Calculated properties

formula & method & average volume per atom [A^3/atom] & expt. \\
\hline
wurtz-stannite MgCu$_{2}$SiS$_{4}$ & vdW-DF3-opt2 & 18.7 & volume = 18.83 Å³/atom (293 K, diffraction) \\